DFT results

We ran DFT (r2SCAN) on Ba3Pt2O7 [Cc] (remark: the magnetic order is undecided) and found that its maximum atomic magnetic moment μ_max is 0.31 Bohr magnetons, its magnetisation μ0M is 0.06 T, its abs(P(EF)) is 99 % and its lowest energy among non-FM spin configurations, referenced to FM is 1 meV per magnetic atom. When AgPO3 [P21/c] is calculated with DFT (r2SCAN), the density ρ is 4.69 g/cm^3, the formation energy ΔEcp relative to the most competing phases is 16 meV atom⁻¹ and the crystal binding energy relative to isolated atoms is 4.65 eV per atom. We ran DFT (r2SCAN) on a neutral Fe vacancy in FeCo2NiPt2 [Cmmm] and found that its M_tot(with vacancy) − M_tot(pristine) is -2.41 Bohr magnetons. In the lab, InSe (P63/mmc) shows a band gap of 1.27 eV (300 K, optical absorption). We ran r2SCAN+rVV10 on β-InSe and found that its computed band gap is 0.85 eV. We ran DFT (r2SCAN) on the Hg8Cd7PtO16(1 0 -2) surface [P21/c] and found that its surface energy γ is 0.54 J/m². When Ca3GaAs3 [Pnma] is calculated with G0W0 with spin-orbit coupling, the computed band gap is 1.27 eV. We ran DFT (r2SCAN) on the (0001) surface of In2Zr6P3S6 [P63/m] and found that its surface energy γ is 0.07 J/m². We ran r2SCAN+rVV10 on Rb2LaSb4O12F [R-3] and found that its computed smallest valence-to-conduction band separation at the same k-point is 2.63 eV. We ran r2SCAN+rVV10 on the (111) surface of GeTe3 [Pmm2] and found that its surface energy γ is 0.34 J/m². We ran DFT-PBEsol on Cs3VTe4 [Pnma] and found that its area-weighted mean surface energy from the Wulff construction is 0.15 J/m², its Wulff area ratio A_{hkl}/A_total for the dominant form is 34 %, its flatness of the equilibrium crystal shape is 1.07, its elongation of the equilibrium crystal habit is 1.08, its degree of sphericity of the equilibrium crystal habit is 0.94 and its energy of formation for a particle 5 nanometres in size is -0.721 eV per atom. We ran hybrid DFT (HSE06) on Pb2HfSnO6 [R3] and found that its atomic volume is 14.0 A^3/atom. We ran DFT-PBEsol on ScGe [Cmcm] and found that its density ρ is 5.26 g/cm^3 and its D(EF) is 0.50 per eV per atom. We ran r2SCAN+rVV10 on (As4S4)(S8)4 [C222] and found that its atomic volume is 26.9 A^3/atom. When Bi2W3O12 [C2/c] is calculated with hybrid DFT (HSE06), the formation energy per atom is -1.85 eV per atom. When the InGa3S5(0 1 0) surface [P1] is calculated with r2SCAN+rVV10 (remark: may be polar), the surface energy γ is 0.55 J/m². When IrPt3Pb4 [P21/m] is calculated with DFT (r2SCAN), the magnetization M is 0.00 μ_B/atom. When the Nb4FeGa(1 1 2) surface [P4/mcc] is calculated with DFT (r2SCAN), the surface energy γ is 2.37 J/m². We ran DFT (r2SCAN) on Hf3Cu2Ga [Fd-3m] and found that its density ρ is 12.00 g/cm^3, its formation energy ΔEcp relative to the most competing phases is 69 meV atom⁻¹, its crystal binding energy relative to isolated atoms is 5.26 eV per atom and its D(EF) is 0.62 per eV per atom. When BaZrGe3O9 [P-6c2] is calculated with DFT (r2SCAN), the formation energy per atom is -2.48 eV per atom. When PbHfO3 [R-3c] is calculated with r2SCAN+U, the density ρ is 10.35 g/cm^3. When K15Sc7Ir8O30 [C2/m] is calculated with hybrid DFT (HSE06), the computed smallest valence-to-conduction band separation at the same k-point is 3.48 eV, the computed band gap including spin-orbit coupling is 3.45 eV, the density ρ is 6.14 g/cm^3 and the formation energy ΔEcp relative to the most competing phases is 12 meV atom⁻¹. When MgAl2Te2S2 [P-3m1] is calculated with hybrid DFT (HSE06), the computed band gap is 3.08 eV. When Be2GeSiP4 [I-4] is calculated with hybrid DFT (HSE06), the magnetization M is 0.00 μ_B/atom. We ran r2SCAN+rVV10 on InGa6Sb29 [P3m1] and found that its density ρ is 6.33 g/cm^3, its formation energy ΔEcp relative to the most competing phases is 44 meV atom⁻¹, its crystal binding energy relative to isolated atoms is 2.87 eV per atom and its D(EF) is 0.21 per eV per atom.